Computed values

HSE06 run on B2 NiMn (No. 221), under uniaxial strain of -0.8% in the [110] direction (remark: without LO-TO splitting) finished: highest zone-center phonon = 261 cm-1
mTASK run on Ga2PbBr6 (No. 146) finished: electron effective mass = 1.17 m_e
MS1 run on Cu3Te2 (No. 99) finished: formation energy = -0.05 eV/atom
LDA run on MgTa3C (Pm-3m) finished: density of states within about 0.2 eV of the Fermi level = 0.991 states/eV per atom, shear modulus (Hill average) = 24.44 GPa, Young's modulus (Hill average) = 70.56 GPa, elastic constant C11 = 265.2 GPa, elastic constant C12 = 178.2 GPa, elastic constant C44 = 16.28 GPa
HSE06 run on trirutile MgBi2O6, -0.5% isotropic strain within the (001) plane finished: calculated smallest direct gap = 1.229 eV, energy relative to the unstrained cell = 0.471 meV/atom, mean in-plane stress, positive in tension = -1.184 GPa [measured: unstrained MgBi2O6 (trirutile, P42/mnm): band gap = 1.66 eV (powder, UV-Vis diffuse reflectance)]
HSE06+D3(BJ) run on HfZrTiTe5S (No. 1) finished: density of states within about 0.4 eV of the Fermi level = 0.226 states/eV per atom, energy of mixing from HfZrTiS6 and HfZrTiTe6 in the R3 structure = 15.25 meV/atom
PBEsol run on Sc2SbAsO6 (No. 160), +1.6% isotropic strain within the (10-10) plane finished: lowest optical phonon at the zone centre (negative if imaginary) = 60.34 cm⁻¹
r2SCAN run on W2Ti3C5 (No. 187) finished: density = 8.975 g/cm³, mean distance to the nearest neighbour = 2.187 Å, lattice constant a = 2.972 Å, lattice constant c = 13.82 Å, mean distance from the Ti site to its 6 nearest neighbours = 2.218 Å
PBEsol run on marcasite-type RuSb2 finished: shear modulus (Hill average) = 83.36 GPa, Young's modulus (Hill average) = 206.5 GPa, Poisson's ratio (Hill average) = 0.239, longitudinal speed of sound in a polycrystal = 5.171 km/s, transverse speed of sound in a polycrystal = 3.030 km/s, elastic Debye temperature = 362.5 K [measured: Debye temperature = 359 K (single crystal, calorimetric, specific heat)]
PBEsol run on FeIr3 (No. 166) finished: volume = 13.2 Å³/atom
r2SCAN run on GaVO4 (I-4) (remark: doubtful: two programs disagree under PBEsol) finished: electron effective mass = 1.90 m_e
r2SCAN run on ordered Cd0.75Mg0.25S0.5Se0.5 (No. 160) finished: lowest optical phonon at the zone centre (negative if imaginary) = 30.72 cm⁻¹
r2SCAN+D3(BJ) run on Bi6S2Se2Te5 (No. 12) finished: mean distance from the Bi site to its first shell of neighbours = 3.017 Å
HSE06 run on Y2LuInO (No. 123), at 15 GPa finished: calculated band gap = 0.00 eV
PBEsol run on Pt4Al3Ge (Pm) finished: density of states within about 0.4 eV of the Fermi level = 0.345 states/eV per atom, highest zone-centre vibration of the computed cell = 346.7 cm⁻¹
PBEsol run on Ti4Al3 (P6/mmm), +4.5% shear strain between [1-100] and [0001] finished: calculated band gap = 0.00 eV
r2SCAN+D3(BJ)-ATM run on MgBeSe2 (No. 122) finished: static dielectric constant = 7.5
r2SCAN run on SrNiSeO6 (No. 149), at 2 GPa finished: lattice constant a = 4.820 Å, lattice constant c = 5.393 Å, density = 4.915 g/cm³, mean distance to the nearest neighbour = 1.876 Å, shortest distance from Ni to its first shell of neighbours = 1.854 Å, longest distance from Ni to its first shell of neighbours = 1.854 Å
HSE06 run on AgZn2AlS4 (No. 121) finished: calculated smallest direct gap = 3.095 eV
HSE06 run on LaPtGe2As (No. 107) finished: density of states within about 0.2 eV of the Fermi level = 0.287 states/eV per atom
PET-OMat-S (machine-learned potential) run on La2Ni (No. 140) (remark: without LO-TO splitting) finished: highest zone-center phonon = 101 cm-1
r2SCAN run on Tl2MoCl6 (No. 225) finished: volume = 26.6 Å³/atom
PBEsol run on Mo6GaGe (Pm-3) finished: density of states within about 0.4 eV of the Fermi level = 0.460 states/eV per atom, shear modulus (Hill average) = 129.3 GPa, Young's modulus (Hill average) = 331.6 GPa, highest zone-centre vibration of the computed cell = 278.7 cm⁻¹, energy of mixing from Mo3Ge and Mo3Ga in the Pm-3n structure = -7.524 meV/atom, Poisson's ratio (Hill average) = 0.282
PBEsol run on Cd5PbSe4Te2 (No. 156) finished: volume = 31.7 Å³/atom
PET-OMAD-S (machine-learned potential) run on Sc3Zr (P4/mmm) finished: bulk modulus = 57 GPa
r2SCAN run on Mg2NaAlTe4 (No. 121) finished: static dielectric constant = 7.3
mBEEF run on TaW2B6 (No. 166), under uniaxial strain of -1% in the [11-20] direction finished: density of states within about 0.2 eV of the Fermi level = 0.299 states/eV per atom, energy relative to the unstrained cell = 1.484 meV/atom, uniaxial stress, positive in tension = -5.460 GPa
r2SCAN run on SrGe2Te3 (No. 164) finished: hole mass (harmonic mean over directions) = 0.389 m_e
r2SCAN run on Mg2Pt (No. 15) finished: mean distance from the Pt site to its 10 nearest neighbours = 2.827 Å
RPA@r2SCAN run on YNbN2 (P63/mmc) finished: formation energy = -1.58 eV/atom
PBEsol run on palmierite-type Sr3V2O8, -1.2% isotropic strain within the (0001) plane (remark: without LO-TO splitting) finished: highest zone-center phonon = 886 cm-1
HSE06 run on MgB2GeO6 (No. 148), (11-20) biaxial strain, ε_∥ = +4.5%, ε_⊥ = 0 finished: calculated band gap = 5.91 eV